Computed values

[HSE] In2Ga3PAs4 (space group Cm), neutral As vacancy (site 1 of 4), 30-atom cell: theoretical maximum bandgap in the neighbourhood of the Fermi energy = 0.628 eV, theoretical E_gap (HOMO-LUMO) = 0.000 eV
[B3PW91] Si15Cl (space group Cm, No. 8), mid pair: theoretical maximum bandgap in the neighbourhood of the Fermi energy = 0.514 eV
[AM05] Al7P4As3 (space group Cm, No. 8), C_As center (site 1 of 3), 1 of 6 replaced: theoretical maximum bandgap in the neighbourhood of the Fermi energy = 1.165 eV, theoretical E_gap (HOMO-LUMO) = 0.000 eV
[mBJ] Zn3S2Te (space group R3m): theoretical maximum bandgap in the neighbourhood of the Fermi energy = 1.654 eV, theoretical E_gap (HOMO-LUMO) = 1.654 eV
[DD-PBE0] Y2Sc3In3N8 (space group Cmm2, No. 35): theoretical maximum bandgap in the neighbourhood of the Fermi energy = 2.189 eV, theoretical E_gap (HOMO-LUMO) = 2.189 eV
[HSE] InHBr (space group C2/m, No. 12): theoretical maximum bandgap in the neighbourhood of the Fermi energy = 2.541 eV, theoretical E_gap (HOMO-LUMO) = 2.541 eV
[LC-ωPBE] HfSnPt2S8 (space group P1, No. 1), neutral S_i center, calculated in a cell of 24 atoms: theoretical maximum bandgap in the neighbourhood of the Fermi energy = 6.100 eV, theoretical E_gap (HOMO-LUMO) = 6.100 eV
[HSE06+D3(BJ)] TiS3 (titanium trisulphide) (space group P21/m, No. 11): theoretical maximum bandgap in the neighbourhood of the Fermi energy = 1.100 eV, theoretical E_gap (HOMO-LUMO) = 1.100 eV [experiment: band gap = 1.0 eV]